Calculated properties

## L10 MnGa (No. 123)
revPBE results
magnetic moment: 1.25 μB/atom

## B2 MgAg (No. 221)
DFT-PBE results
lattice constant a: 3.333 Å
density: 5.926 g/cm³
mean distance to the nearest neighbour: 2.887 Å
mean distance from Mg to its 8 nearest neighbours: 2.887 Å
experiment: a = 3.311 Å (diffraction), density 6.013 g/cm³ (beta', single crystal, 350 K)

## PdNiGaAl (No. 99), (110) surface, 6.2 Å thick
DFT-PBE results
density of states within about 0.2 eV of the Fermi level: 0.456 states/eV per atom

## MgZn5S3Te3 (No. 6), Zn-site Cu (site 2 of 5), substitution level 1/10
r2SCAN+rVV10 results
remark: doubtful: the moment doesn't fit the electron count, so bands are partly filled on this k-mesh
net spin moment of the cell: 0.556 μB
largest spin moment on one atom: 0.120 μB

## Ga2AlSb3 (Imm2), (100) surface, 8.7 Å film
DFT-PBEsol results
electron affinity: 4.08 eV

## CuSn3O4 (P4mm), Bi substituting for Cu, 1 in 4
PET-OMat-S (machine-learned potential) results
remark: doubtful: it includes the strain energy of another functional's geometry
substitution energy: -1.40 eV

## ordered Cs0.75Rb0.25H (No. 221)
DFT-PBE results
remark: doubtful: it includes the strain energy of another functional's geometry
formation energy: -0.15 eV/atom

## 3R-MoS2 (R3m), sheet, 2 layers
DFT (LDA) results
cleavage energy: 0.21 J/m2

## beta-Ag2Se, (001) surface, 15.4 Å thick
DFT-HSE06 results
electron affinity: 5.25 eV

## NaLi2H3 (No. 164)
DFT (LDA) results
remark: doubtful: it includes the strain energy of another functional's geometry
formation energy: -0.48 eV/atom

## Hf2TiCN2 (No. 44), (010) surface, 9.0 Å thick
DFT-PBE results
work function: 2.76 eV

## MoReS2Se2 (P1), neutral Se vacancy (site 4 of 4), 24-atom cell
PBE+D3(BJ) results
remark: doubtful: the cells may differ in a second way, such as a distortion that only some of them made, so their differences needn't come from the stated change
density of states within about 0.4 eV of the Fermi level: 0.325 states/eV per atom

## YCu4Al8 (No. 71), neutral missing Cu atom, 26-atom simulation cell
DFT-PBEsol results
density of states within about 0.4 eV of the Fermi level: 0.277 states/eV per atom

## ordered Ge1.5Si1.5N4 (No. 174), neutral missing Si atom, 28-atom cell, μi = μi(pure element)
DFT-PBE results
formation energy: 11.12 eV

## ordered YSc1.5Al0.5N3 (No. 156)
DFT (LDA) results
formation energy: -2.02 eV/atom

## ordered W0.5Mo0.5STe (No. 156), neutral W antisite on the S site (next to 3 Mo), 24-atom simulation cell
rev-vdW-DF2 results
mean outward shift of the defect site's first shell of neighbours: -0.126 Å
largest shift of a host atom: 0.143 Å

## ilmenite KSbO3, (11-20) surface, 8.1 Å thick
DFT-PBEsol results
surface energy: 0.71 J/m2

## MgCdAsCl (No. 156), (11-20) surface, 8.8 Å thick
DFT-r2SCAN results
surface energy: 0.26 J/m2

## wurtzite InAs, (11-20) surface, 6.5 Å thick
PBE+D3(BJ) results
electron affinity: 4.03 eV
experiment: InAs (cubic, F-43m): electron affinity 4.9 eV

## CoCu (No. 194)
DFT-PBEsol results
lattice constant a: 2.455 Å
lattice constant c: 8.317 Å

## InAl5N6 (No. 6)
PET-MAD-S 1.6 (machine-learned potential) results
volume: 11.2 Å³/atom

## 2H-PbI2 (No. 164), freestanding sheet, 1L
PBE+D3(BJ) results
electron effective mass: 0.27 m_e

## Li2AgP (No. 194), Ag-site Mn, substitution level 1/6
DFT-PBEsol results
substitution energy: 0.77 eV

## Ni, (111) surface slab, thickness ~10 Å, Fe replacing the outermost Ni atoms
DFT-PBEsol results
magnetic moment: 1.36 μB/atom